DFT results

| Compound | Space group | Case | Method | Remark | Result | experimental value |
|---|---|---|---|---|---|---|
| InFe2Y2 | Cmmm, orthorhombic | - | HSE | - | computed bandgap 0.00 eV | - |
| C6Al2Cl10N2S4 | P-1, triclinic | uniaxial strain ε = +2% along [001] | HSE06+D3 | - | computed lowest direct band-gap energy E_dir 1.529 eV | - |
| α-TeO2 | P4_12_12, tetragonal | under biaxial strain of +3% in the (001) plane | HSE06+BSE | - | 50th-percentile optical transition energy 5.594 eV | - |
| GaFeY | P4/nmm, tetragonal | - | HSE | doubtful: it includes the strain energy of another functional's geometry | E_f 0.03 eV atom⁻¹ | - |
| C30H12O4 | P-1, triclinic | - | HSE06+D3(BJ) | - | computed lowest direct band-gap energy E_dir 1.991 eV | C30H12O4 (P-1): optical gap 2.2 eV (film, UV-vis absorption onset) |
| ordered Tl2Cd0.5Hg0.5S2 | P2/m, monoclinic | - | WC | - | average electron effective mass 0.30 mₑ | - |
| SnZrPb2O6 | Pm, monoclinic | under biaxial strain of +0.75% in the (001) plane | r²SCAN | - | lattice constant a 4.201 angstrom; unit-cell parameter b 4.156 angstrom; unit-cell parameter c 8.249 angstrom; density 8.306 g/cm^3; mean NN distance 2.107 angstrom; minimum first-shell coordination distance d_min of O 2.001 angstrom | - |
| MnB2 | P6/mmm, hexagonal | - | GGA-PBEsol | not the ground state | bulk modulus B 283 GPa | bulk modulus 169.9 GPa (powder, X-ray diffraction in a diamond anvil cell) |